DFT results

SCAN predicts that Ti₂AlC MAX phase has a density of states within about 0.4 eV of the Fermi level of 0.363 states/eV per atom.

In the lab, CaAl4O7 (C2/c) shows a formation enthalpy of -950.7 kcal/mol, or -3.436 eV/atom (298 K). MACE-MPA-0+D3(BJ) (machine-learned potential) gives grossite CaAl₄O₇ an energy of formation of -3.3 eV per atom.

AM05 predicts that a neutral interstitial hydrogen atom (Hᵢ) in trigonal ordered AlP₀.₅As₀.₅ (P3m1) (48-site supercell, all Δμ = 0 relative to the elemental phases) (remark: doubtful: it includes the strain energy of another functional's geometry) has a defect formation energy of 1.9 eV.

DFT (PBEsol) gives orthorhombic CsRbY₂Cd₂N₄ (P222) a volume of 25 Å³ per atom.

In experiments on CuZn (Pm-3m), the formation enthalpy is -0.12 eV/atom. DFT (PBEsol) predicts that B2 CuZn has an energy of formation of -0.1 eV per atom.

PET-OMat-S (machine-learned potential) predicts that SnGe (P63/mmc) has a volume of 25 Å³ per atom.

DFT (PBEsol) predicts that orthorhombic aluminum niobium oxide (AlNbO₄) (Pnc2) has a volume of 10 Å³ per atom.

DFT (r2SCAN) predicts that the (112̄0) face of rhombohedral ordered In₀.₂Ga₀.₈As (R3m) (8.1 Å thick film) has an ionization potential of 5.2 eV.

rev-vdW-DF2 gives a 2D sheet of hexagonal MoSeTe (P6₃mc) (2-layer stack) (remark: doubtful) an ionization potential of 5.7 eV.

Experiment gives InTe (Fm-3m) a volume of 29.22 Å³/atom (diffraction). DFT (PBEsol) gives InTe (I4/mcm) a volume of 31 Å³ per atom.

PET-OMat-S (machine-learned potential) predicts that a neutral molybdenum vacancy defect (VMo) (6-fold site) in tetragonal molybdenum boride (Mo₃B₂) (P4/mbm) (30-atom host supercell, B-rich regime) has a defect formation energy of 2.1 eV.

DFT (PBE) predicts that the (112̄0) face of trigonal potassium platinum carbide (K₂PtC₂) (P3̄m1) (10.4 Å thick film) has a calculated band gap of 0.7 eV.